Simulation summary

r²SCAN+D3(BJ)-ATM gives KSrRhH6 (F-43m) ((110) in-plane biaxial strain of +3%) (remark: without LO-TO splitting) a highest Γ-point phonon frequency of 1896 cm^-1.
DFT-PBEsol predicts that Cd3TiRh4 (P4/mmm) has a formation energy from the elements of -0.32 eV/atom.
PET-OMat-S (machine-learned potential) gives Na2LaBiS4 (P2/m) (under uniaxial strain of +0.5% in the [100] direction) a V/N of 25.2 Å^3/atom.
HSEsol predicts that Hf3ZrCN2 (I4mm) has a theoretical band gap of 0.00 eV.
DFT (r2SCAN) predicts that Rb2NaLuF6 (I4/m) has a lowest Γ-point phonon frequency excluding acoustic modes (imaginary reported as negative) of 19.19 cm^-1, a mean clamped-ion dielectric constant of 2.075, a n_avg (long-wavelength limit, mean over directions) of 1.440 and a birefringence (ne − no) of 0.000.
rVV10 gives BiSbS2Te (P2/m) a bulk elastic modulus of 37 GPa.
DFT (r2SCAN) predicts that BaSr2Cu6Ga3 (C2/m) has a volumetric mass density of 5.861 g/cm3, a mean NN distance of 2.614 angstrom, a cell length a of 7.404 angstrom, a cell length b of 12.82 angstrom, a c lattice constant of 5.924 angstrom and an interaxial angle β in the conventional cell of 114.5 degrees.
optB88-vdW gives orthorhombic GeS (Pnma) (+3% shear strain between [010] and [100]) a theoretical smallest direct gap of 1.420 eV. As measured, unstrained GeS (Pnma) has a smallest direct gap of 1.7 eV (single crystal, 20 K, photoreflectance).